First-principles data

Within r2SCAN+D3(BJ)-ATM, tetragonal magnesium orthogermanate (Mg2GeO4) (#122) is found to have a highest zone-center phonon frequency of the computed cell of 785.7 cm⁻¹.
MgSc2O4 (Cmce) was studied in optB88-vdW, where its calculated minimum direct band gap equals 3.557 eV.
cubic Cs3SO4H (#215) was studied in MN15-L, where its average electron effective mass equals 0.59 mₑ.
orthorhombic RbCN (#59) was studied in MACE-MPA-0 (machine-learned potential) (remark: without LO-TO splitting), where its highest-frequency Γ mode without LO–TO splitting equals 2133 cm⁻¹.
Within HSE06, hexagonal MnGaO3 (#194) (remark: doubtful: the run may have ended in a false, metastable or unconverged electronic or spin state) is found to have a calculated bandgap of 0.0 eV.
Within HSE06, tetragonal HfZr2As4 (#122) is found to have a density of states within about 0.4 eV of the Fermi energy of 0.133 states/eV per atom and an excess enthalpy over a mechanical mixture of I-43d Hf3As4 and I-43d Zr3As4 of -0.261 meV per atom.
Within HSE06, cubic TiTaMnNi (#216) ((001) plane strained biaxially by -0.5%) (remark: without LO-TO splitting) is found to have a highest-frequency Γ mode without LO–TO splitting of 269 cm⁻¹.
monoclinic ordered GeS0.2Se0.8 (#12) was studied in PBEsol, where its bulk modulus B0 equals 67 GPa.
zircon-type scandium vanadate was studied in HSE06, where its calculated minimum direct band gap equals 4.163 eV. Experimentally, ScVO4 (I41/amd) has an optical gap of 3.49 eV (77 K, lowest band of the luminescence excitation spectrum).
trigonal BaPdAsO6 (#149) was studied in PBEsol, where its elastic stiffness constant C33 equals 130.7 GPa, its elastic stiffness constant C44 equals 35.41 GPa, its polycrystalline Poisson's ratio ν (Hill average) equals 0.326, its aggregate compressional wave velocity VP equals 5.435 km/s, its aggregate shear-wave velocity VS equals 2.759 km/s and its elastic-constant Debye temperature TD equals 380.1 K.
Within HSE06, Ba4SrTe5 (R-3m) (+2.4% uniaxial strain along [0001]) is found to have a cell parameter a of 4.895 angstrom, a unit-cell edge length c of 61.87 angstrom, a theoretical density of 4.948 g cm⁻³, a mean distance to the closest neighbouring atom of 3.487 angstrom, a shortest Ba–X distance (X in the first shell) of 3.521 angstrom and a longest center-to-vertex distance in the Ba coordination polyhedron of 3.522 angstrom.
Within rVV10, monoclinic AlSiS (#12) is found to have a volume per atom of 22 Å^3/atom.
Within r2SCAN, rhombohedral aluminum monoxycarbide (Al2CO) (#166) (at p = 6 GPa) is found to have a volume per atom of 10 Å^3/atom.
Within SevenNet-0 (machine-learned potential), Rb2BeO2 (Ibam) is found to have a lowest optical phonon frequency at Γ (imaginary shown as negative) of 60.31 cm⁻¹.
Within SevenNet-0 (machine-learned potential), LaCoIrGe2 (I-4m2) is found to have a lowest optical phonon frequency at Γ (imaginary shown as negative) of 62.59 cm⁻¹.
Within HISS, tetragonal RhSn2 (#140) is found to have a lowest optical phonon frequency at Γ (imaginary shown as negative) of 99.89 cm⁻¹.